Calculated properties

Crystal & Space group & Case & Method & Volume [Å³/atom] & experiment \\
\hline
WVN2 & C2/c & - & PBEsol & 9.2 & - \\
RbMnZrF7 & Cmcm & - & PBE+U & 15.8 & RbMnZrF7 (P21/m): volume 15.07 Å³/atom (293 K, diffraction) \\
ordered Hf0.5Zr0.5N & P-6m2 & - & PET-OMat-S (machine-learned potential) & 11.9 & - \\
ordered InP0.25As0.5Sb0.25 & R3m & +3% biaxial strain in the (0001) plane & GFN1-xTB (tight binding) & 30.0 & - \\
Te2As2S & C2/m & +1.2% biaxial strain in the (100) plane & PET-OMat-S+D3(BJ) (machine-learned potential) & 25.4 & - \\
α-quartz SiO2 & P3221 & +1% biaxial strain in the (0001) plane & PBE+D4 & 12.9 & unstrained SiO2 (P3221): volume 12.56 Å³/atom (diffraction) \\
Ti2IrPtSi4 & Pm & +3% biaxial strain in the (100) plane & LDA & 14.3 & - \\
LiZnPS4 (lithium zinc thiophosphate) & I-4 & at 1 GPa & PET-OMat-S (machine-learned potential) & 21.3 & LiZnPS4 (I-4) at ambient pressure: volume 20.96 Å³/atom (diffraction) \\